DFT results

PBE gives La4N2S3 (Pnnm) an E_form of -1.95 eV per atom.
r2SCAN gives TiGeSiO6 (P2) an atomic volume of 16.6 Å³ per atom.
MACE-MPA-0 (machine-learned potential) predicts that CoFeB (Ima2) (-0.8% biaxial strain in the (001) plane) has a strain energy per atom of 1.735 meV per atom and an average in-plane normal stress (+ tensile, − compressive) of -4.008 GPa.
WC predicts that Ni2Hf3Si3 (Cmcm) has an average DOS within approximately ±0.4 eV of the Fermi level of 0.503 states/eV per atom.
r2SCAN predicts that ordered Si1.5Ge0.5C (Cc) (+2.4% biaxial strain parallel to (001), zero out-of-plane strain) has a calculated band gap E_g of 0.51 eV.
PBE gives TiHfN (Cmmm) (uniaxially strained by +2.4% along [010]) an atomic volume of 14.2 Å³ per atom.
r2SCAN gives PtAgCuAl (Pmmm) (-1% uniaxial strain along [010]) a unit cell dimension a of 3.605 angstrom, a length of lattice vector b of 3.849 angstrom, a lattice parameter c of 4.152 angstrom, a mass density of 11.34 g/cm^3, an average distance from each atom to its closest neighbor of 2.637 angstrom and a d_min(Cu–first shell) of 2.637 angstrom.
PBE gives ordered Sc0.25Ga0.75N (P-6m2) (under 4.5 GPa) a volumetric change of -2.652 %.
vdW-DF-C09 predicts that cubic perovskite TiBaO3 (uniaxially strained by +1.5% along [110]) has an orientationally averaged effective hole mass (harmonic average) of 1.121 m0, a strain energy per atom of 2.694 meV per atom and a uniaxial stress (tension positive) of 4.479 GPa.
PBE gives MgSnN2 (Ima2) a unit cell dimension a of 5.860 angstrom, a length of lattice vector b of 8.293 angstrom, a lattice parameter c of 5.718 angstrom, a mass density of 4.088 g/cm^3 and an average distance from each atom to its closest neighbor of 2.034 angstrom.
LDA predicts that SrCaTiSnO6 (Pmm2) (remark: doubtful) has an orientationally averaged effective hole mass (harmonic average) of 1.444 m0.
r2SCAN gives α-MnS (remark: not the ground state) a net spin moment of 2.49 μB/atom.
r²SCAN+rVV10 gives GaB3N2P2 (Imm2) a calculated lowest direct band-gap energy E_dir of 2.029 eV.
PBE+D3(BJ) gives Pt3TaS6Se2 (P2/m) an E_form of -0.54 eV per atom.
MACE-MPA-0 (machine-learned potential) predicts that La2ScTiO6 (Fm-3m) has a bulk elastic modulus of 179 GPa.
PBE0@PBE gives α-B (+3% axial strain along [1-100] at fixed cross-section) a calculated lowest direct band-gap energy E_dir of 3.261 eV. Measurements on B (amorphous) find a smallest direct gap of 1.38 eV (film, from spectral dependence of imaginary permittivity, optical constants).
B3PW91 predicts that 1T-HfSe2 has a calculated lowest direct band-gap energy E_dir of 2.619 eV. In the lab, it shows a smallest direct gap of 2.02 eV (1T, reflectivity).
PBE+D3(BJ) predicts that ordered Zr0.5Ti0.5S2 (P-3m1) ((0001)-plane biaxial strain: +1.2%) has a lowest ω_opt(Γ) (< 0 if imaginary) of 37.29 cm⁻¹.
r2SCAN predicts that ordered Ta0.5Nb0.5O2 (P2_1/c) ((100)-plane biaxial strain: +3.6%) has an atomic volume of 12.2 Å³ per atom.
GFN1-xTB (tight binding) gives NbWMo2S8 (P-6m2) (at 0.5 GPa) an average DOS within approximately ±0.4 eV of the Fermi level of 0.250 states/eV per atom.
LDA gives TiCsOSe (Pmm2) an average electron speed at the Fermi level of 2.140 10⁵ m/s and a highest spin moment of any atom of 0.359 μB.
PBEsol gives ordered Si0.5Ge0.5 (Pmma) a largest Ge–ligand distance in the first coordination shell of 2.442 angstrom.
rev-vdW-DF2 predicts that TaNb2ReS8 (P2/m) has an average DOS within approximately ±0.4 eV of the Fermi level of 0.475 states/eV per atom.
MEAM (force field) gives Si2C3 (I-4m2) (+1.8% [110]/[001] shear strain) a strain energy per atom of 0.158 meV per atom and a τ_shear of 2.841 GPa.
HSE06@PBE gives W2SSeTe2 (P3m1) (-1.5% biaxial strain in the (0001) plane) a calculated lowest direct band-gap energy E_dir of 1.737 eV.
r2SCAN predicts that Ir5Ru3 (Amm2) ((001)-plane biaxial strain: -1.2%) has a strain energy per atom of 9.418 meV per atom and an average in-plane normal stress (+ tensile, − compressive) of -9.163 GPa.
MACE-MPA-0 (machine-learned potential) gives ordered Ba0.5Sr0.5HfO3 (Amm2) (remark: without LO-TO splitting) a top zone-centre optical mode of 705 cm⁻¹.
PBEsol gives MgZnSe2 (P3m1) a calculated band gap E_g of 1.57 eV.
PBEsol predicts that ZrLaNO2 (Pmma) (remark: doubtful) has an orientationally averaged effective hole mass (harmonic average) of 0.599 m0.
WC predicts that PbCdTi2 (Pmmm) has a bulk elastic modulus of 102 GPa.
PBEsol+D3(BJ)-ATM predicts that CuAl (P-6m2) ((0001)-plane biaxial strain: +0.8%) (remark: without LO-TO splitting) has a top zone-centre optical mode of 332 cm⁻¹.
PET-OMat-S (machine-learned potential) predicts that Cr2GdKO6 (P4/mmm) has an elastic constant C44 of 91.08 GPa.